Calculated properties

* ordered Mg0.25Cd0.25Hg0.5Se (I-42m), -1.6% uniaxial strain along [100]: DFT (PBEsol) atomic volume 27.9 Å^3/atom
* HfNbGaC (P-3m1): HISS atomic volume 15.1 Å^3/atom
* VZn3 (Pm-3m): DFT (PBEsol) atomic volume 13.3 Å^3/atom; vs measured: volume = 14.24 Å³/atom (diffraction)
* Ca6SeS5 (C2/m): r2SCAN+D3(BJ)-ATM atomic volume 23.2 Å^3/atom
* Sc2AsSe (P63/mmc): PET-OMat-S (machine-learned potential) atomic volume 20.8 Å^3/atom
* Mg2ScSn (P4/mmm), +2.4% biaxial strain in the (001) plane: SG4 atomic volume 22.0 Å^3/atom
* SnSiGe2 (P3m1), at 4.5 GPa: DFT (PBEsol) atomic volume 23.2 Å^3/atom
* Mg2SeTe (P3m1): r2SCAN meta-GGA atomic volume 29.8 Å^3/atom